DFT results

crystal; symmetry; system; theory; remark; result; measured
ThRh₂Be₂; No. 139; -; PBE; -; net magnetic moment 0.00 μB per atom; -
Mg₄Co₂GeO₈; No. 129; -; r2SCAN+U; -; "density 4.61 g/cm³; energy above competing phases 12 meV/atom"; -
KMgBe₃F₉; No. 146; -; HSE06; -; calculated least direct gap 9.75 eV; -
TiMnCu; No. 129; -; r2SCAN; -; calculated band gap 0.00 eV; -
LiSrSb; No. 62; -; r2SCAN+D3; -; formation energy -1.16 eV per atom; -
NaFe2OF5; Pmc21; -; r2SCAN+U; -; "largest atomic moment 3.91 μB; magnetisation 0.00 T; lead of parallel spins over the best other order -188.9 meV per magnetic atom"; -
GdNb₃Mo₂H₄; No. 123; -; r2SCAN; -; "largest atomic moment 6.87 μB; magnetisation 0.67 T; size of the spin polarisation at Fermi level 5 %; lead of parallel spins over the best other order 0.0 meV per magnetic atom"; -
cubic perovskite BaMoO3; Pm-3m; -; r2SCAN; -; formation energy -2.64 eV per atom; formation enthalpy = -1228 kJ/mol (cubic perovskite, powder, 298.15 K, oxygen bomb calorimetry)
CsZnFeTe₃; No. 40; -; r2SCAN+rVV10; -; "largest atomic moment 3.28 μB; magnetisation 0.00 T; lead of parallel spins over the best other order -382 meV per magnetic atom"; -
GdAl2; P63/mmc; -; PBE; -; formation energy -0.51 eV per atom; -
Eu₂GdTaO₆; No. 14; -; PBE; -; net magnetic moment 0.70 μB per atom; -
Ag₂SrSnTe₄; No. 23; -; r2SCAN; -; "density 5.83 g/cm³; energy above competing phases 46 meV/atom; cohesive energy 3.07 eV/atom"; -
ZrSnCl₆; No. 163; gap: HSE06, wavelength: 589, thickness: 500; r2SCAN with independent particles and HSE06's gap, where absorption reaches 1 per μm; by direct transitions alone, 0.03 eV above the indirect gap; photon energy at which absorption reaches 1 per μm 3.70 eV; -
HgCdTe2; Pmc21; -; r2SCAN+rVV10; -; net magnetic moment 0.00 μB per atom; -
BaSrI4; I41/amd; -; r2SCAN+rVV10; -; net magnetic moment 0.00 μB per atom; -
BaCu2O2; Pna21; -; r2SCAN; -; net magnetic moment 0.00 μB per atom; -
Na₂LiCuSe₂; No. 72; -; PBE; -; net magnetic moment 0.00 μB per atom; -
Ac₃AgSnS₇; No. 4; -; HSE06; -; volume 26.6 Å³ per atom; -
ZrOSe; No. 156; -; r2SCAN+D4; -; formation energy -2.46 eV per atom; -
TiTa2Ge2; P4/mbm; no spin; r2SCAN; -; formation energy -0.47 eV per atom; -
NaNiO₂; No. 13; -; r2SCAN; -; net magnetic moment 0.00 μB per atom; -
NaLiThN2; P-3m1; -; HSE06+D3; -; calculated band gap 3.19 eV; -
antifluorite Li2S; Fm-3m; -; PBE; -; "shear modulus 33 GPa; Young's modulus 78 GPa"; -
Ti₃Se₃SCl₄; No. 1; -; HSEsol; -; calculated band gap 0.82 eV; -
BaSr3Nb2Mo2O12; P-4; -; r2SCAN+U; -; density 6.03 g/cm³; -
Ca₄MnO₅; No. 71; -; r2SCAN+U; -; formation energy -3.01 eV per atom; -
ZrCuSiP; No. 129; -; r2SCAN; -; "shear modulus 96.4 GPa; Young's modulus 237 GPa"; -
dolomite-type BaTi(BO3)2; R-3; start: r²SCAN; GW (G₀W₀@r2SCAN); -; calculated band gap 4.97 eV; -
U₅C₂OS₂; No. 160; -; r2SCAN; -; volume 17.9 Å³ per atom; -
BaMgP₂Se₆; No. 149; -; PBE+D3; -; volume 28.7 Å³ per atom; -
BaSrMn2O6; P63/mmc; -; r2SCAN+U; -; formation energy -2.52 eV per atom; -
monoclinic GeP; No. 12; -; r2SCAN+rVV10; -; "density 4.02 g/cm³; energy above competing phases -13 meV/atom; cohesive energy 3.82 eV/atom"; GeP (tetragonal high-pressure phase (distorted NaCl), quenched, I4mm): density = 4.9 g/cm³ (X-ray density)